As measured, CuInS2 (I-42d) has a bulk modulus of 71.1 GPa (chalcopyrite). PET-OMat-S (machine-learned potential) predicts that chalcopyrite CuInS2 (I-42d) has a bulk elastic modulus of 64 GPa.
As measured, undoped InN (P63mc) has a band gap of 0.7 eV (photoluminescence). r2SCAN+D3(BJ)-ATM predicts that the point defect Ta$_{\mathrm{In}}$ in wurtzite InN (1 of 18 replaced) has a computed widest gap in the density of states around E$_{F}$ of 0.271 eV and a computed highest occupied to lowest unoccupied eigenvalue gap of 0.000 eV.
r2SCAN+rVV10 predicts that TiRu2Al (P4/mmm) has an average DOS within approximately ±0.4 eV of the Fermi level of 0.598 states/eV per atom.
N12 gives the (100) surface of Mo$_{6}$Ti (Fmmm, #69) (film 7.8 angstroms in thickness) a work function Φ of 3.6 eV.
AM05 gives the point defect Re$_{\mathrm{Cr}}$ in C11b AlCr$_{2}$ (I4/mmm, #139) (1 of 18 replaced) an average DOS within approximately ±0.4 eV of the Fermi level of 0.775 states/eV per atom.
r²SCAN predicts that Sn substituting for In in MgAuIn (F-43m) (1 in 16) (remark: doubtful) has an average DOS within approximately ±0.4 eV of the Fermi level of 0.417 states/eV per atom.
BLYP gives the (110) surface of half-Heusler BiPdYb (film 4.7 angstroms in thickness) an average DOS within approximately ±0.2 eV of the Fermi level of 0.988 states/eV per atom.
MACE-MPA-0 (machine-learned potential) gives B$_{5}$P$_{2}$AsSb$_{2}$ (R3m, #160) a lowest zone-center optical phonon frequency (negative if imaginary) of 58.18 cm^-1.
HISS predicts that the point defect Pt$_{\mathrm{Ni}}$ in NiHf$_{2}$AsP (P6$_{3}$/mmc, #194) (1 of 6 replaced) has an average DOS within approximately ±0.4 eV of the Fermi level of 0.160 states/eV per atom.
vdW-DF3-opt1 predicts that the (110) surface of RhLaCa$_{2}$ (Cmcm, #63) (film 11.2 angstroms in thickness) has an average DOS within approximately ±0.2 eV of the Fermi level of 0.834 states/eV per atom.
SevenNet-l3i5 (machine-learned potential) gives SnInLa$_{2}$Ca$_{2}$Ge$_{4}$ (P2/m, #10) a transverse wave speed c$_{T}$ in a polycrystalline solid of 1.856 km/s and a Θ$_{D}$ (elastic) of 210.2 K.
LDA gives the neutral point defect Ga$_{\mathrm{B}}$ (site 1 of 3) in GaBP$_{2}$ (Pm, #6) (24-atom simulation cell, with respect to the elemental phases) (remark: doubtful: it includes the strain energy of another functional's geometry) a defect formation enthalpy ΔH$_{f}$ of -0.6 eV.
SOGGA gives the point defect N$_{\mathrm{C}}$ in AlV$_{3}$C$_{2}$ (P6$_{3}$/mmc, #194) (1 of 16 replaced) a substitutional energy of -1.3 eV.
HSE06+D3 gives LuOBr (R-3m, #166) a computed smallest valence-to-conduction band gap at the same k-point of 5.195 eV.
DSH gives the point defect Cu$_{\mathrm{Li}}$ in W$_{2}$YLiO$_{8}$ (P2/c, #13) (1 of 4 replaced) a computed widest gap in the density of states around E$_{F}$ of 4.134 eV and a computed highest occupied to lowest unoccupied eigenvalue gap of 4.134 eV.
r2SCAN+D3(BJ)-ATM+SOC gives the point defect Ir$_{\mathrm{Sn}}$ in A15 SnTa$_{3}$ (1 of 8 replaced) an average DOS within approximately ±0.4 eV of the Fermi level of 0.878 states/eV per atom.
LDA gives the (001) surface of GaHg$_{2}$CsSe$_{4}$ (I222, #23) (film 4.6 angstroms in thickness) (remark: doubtful: it includes the strain energy of another functional's geometry) a surface formation energy of 0.2 J m-2.
r²SCAN predicts that the neutral point defect Sn$_{\mathrm{i}}$ in Sn$_{4}$InPd$_{3}$Sr$_{2}$ (P-4m2, #115) (30-atom host supercell) has an average DOS within approximately ±0.4 eV of the Fermi level of 0.343 states/eV per atom.
r²SCAN predicts that the point defect Mg$_{\mathrm{Al}}$ in A15 AlNb$_{3}$ (1 of 16 replaced) has a substitutional energy of 1.8 eV.
HSEsol gives the (010) surface of Ag2HgSiS3Te (Cm) (7.9 Å film) a VBM depth below vacuum of 6.4 eV.
GGA-PBEsol gives the (10-11) surface of Bi$_{2}$BaLi$_{4}$ (R-3m, #166) (film 12.4 angstroms in thickness) a VBM depth below vacuum of 3.2 eV.
HSE gives a 2D sheet of Sn$_{3}$Se$_{3}$S (P2$_{1}$/m, #11) (2-layer) an EA of 4.5 eV.
GGA-PBEsol predicts that the (100) surface of NpAsTe (P4/nmm) (10.1 Å film) has an average nearest-neighbor distance ⟨d$_{NN}$⟩ of 2.908 Å, a geometric slab thickness excluding atomic radii of 8.513 Å and a shortest interatomic distance of 2.721 Å.
LDA gives the (100) surface of Sr2Ag2Ge (C2/c) (9.8 Å film) a work function Φ of 2.6 eV.
GGA-PBEsol gives a (110) film of TiAg2Al (about 8 Å thick, with W for the outermost Ti) a work function Φ of 4.5 eV.
optB88-vdW gives PdSeO$_{3}$ (C2/m, #12) (remark: doubtful: differences from other cells or methods may come from unequal k-meshes, smearings or other settings) a m$_{e}$* of 1.29 mₑ.
PBE0 predicts that K2NiF4-type SnBa$_{2}$O$_{4}$ has a computed band gap E$_{g}$ of 5.1 eV.
LDA predicts that the point defect Mg$_{\mathrm{Zn}}$ (site 3 of 5) in ordered Cd$_{0.375}$Zn$_{0.625}$S$_{0.625}$Se$_{0.375}$ (Pm, #6) (1 of 10 replaced) has a computed widest gap in the density of states around E$_{F}$ of 0.843 eV and a computed highest occupied to lowest unoccupied eigenvalue gap of 0.843 eV.
LDA predicts that the (010) surface of SnAg$_{5}$Se$_{6}$ (C2/m, #12) (film 5.8 angstroms in thickness) has a work function Φ of 5.1 eV.
r²SCAN predicts that the neutral point defect Mn$_{\mathrm{Cr}}$ in CoMn$_{2}$Cr (P4/mmm, #123) (32-atom simulation cell, with respect to the elemental phases) (remark: doubtful) has a defect formation enthalpy ΔH$_{f}$ of 0.5 eV.
r²SCAN predicts that the (0001) surface of Sc$_{3}$S$_{2}$ (R-3c, #167) (film 11.7 angstroms in thickness) has an average nearest-neighbor distance ⟨d$_{NN}$⟩ of 2.496 Å, a geometric slab thickness excluding atomic radii of 11.62 Å and a shortest interatomic distance of 2.485 Å.
Experiment gives Bi2Se2Te (R-3m) a = 4.218, c = 29.24 Å (tetradymite type). r2SCAN+D3(BJ) gives skippenite (Bi2Se2Te) (R-3m) a unit-cell parameter a of 4.235 Å and a unit-cell edge length c of 29.83 Å.